{"formula": "Hf3N4", "sg": "C2/m", "experimental value": "Hf3N4 (I-43d): volume = 10.75 Å³/atom (diffraction)", "xc": "DFT-r2SCAN", "volume [Å³/atom]": 13.1}
{"formula": "tetragonal Hg₂GeSiAs₄", "sg": "I4̄, tetragonal", "case": "-2% uniaxial strain along [001]", "xc": "B1WC", "volume [Å³/atom]": 24.0}
{"formula": "orthorhombic B₄P₂AsSb", "sg": "Amm2, orthorhombic", "case": "at 7.5 GPa", "xc": "AM05", "volume [Å³/atom]": 12.9}
{"formula": "tetragonal K₂RbOBr", "sg": "P4/mmm, tetragonal", "xc": "GAM", "volume [Å³/atom]": 31.6}
{"formula": "rhombohedral Sr₂OS", "sg": "R3̄m, rhombohedral", "xc": "MACE-MPA-0 (machine-learned potential)", "volume [Å³/atom]": 22.2}
{"formula": "cubic TiRh₇", "sg": "Fm3̄m, cubic", "case": "+3% biaxial strain in the (001) plane", "xc": "r²SCAN+SOC", "volume [Å³/atom]": 14.2}
{"formula": "monoclinic Sr₃Al₂As₄", "sg": "C2/c, monoclinic", "case": "at 1.5 GPa", "xc": "MACE-MPA-0 (machine-learned potential)", "volume [Å³/atom]": 26.4}
{"formula": "Sn3Se4TeS", "sg": "Cm", "xc": "vdW-DF3-opt2", "volume [Å³/atom]": 26.6}
{"formula": "orthorhombic Ta₂TiNi₆Al₃", "sg": "Immm, orthorhombic", "xc": "DFT-PBEsol", "volume [Å³/atom]": 12.8}
{"formula": "orthorhombic Mo₂AsP", "sg": "Pmn2₁, orthorhombic", "xc": "DFT-r2SCAN", "volume [Å³/atom]": 15.4}
{"formula": "triclinic Ba₄Si₃GeO₁₂", "sg": "P1, triclinic", "xc": "DFT-r2SCAN", "volume [Å³/atom]": 16.3}
{"formula": "tetragonal Cu₂MgGeTe₄", "sg": "I4̄2m, tetragonal", "xc": "DFT-r2SCAN", "volume [Å³/atom]": 28.4}
{"formula": "BaPd5", "sg": "P6/mmm", "xc": "DFT-PBEsol", "volume [Å³/atom]": 18.7}
{"formula": "tetragonal MgIr₂In", "sg": "P4/mmm, tetragonal", "xc": "PET-OMat-S (machine-learned potential)", "volume [Å³/atom]": 16.2}
{"formula": "Sr2PbSnO6", "sg": "P21/c", "case": "at 12 GPa", "xc": "DFT-PBEsol", "volume [Å³/atom]": 12.9}
{"formula": "orthorhombic LaCo₂Ga₅", "sg": "Immm, orthorhombic", "xc": "r²SCAN+rVV10", "volume [Å³/atom]": 16.6}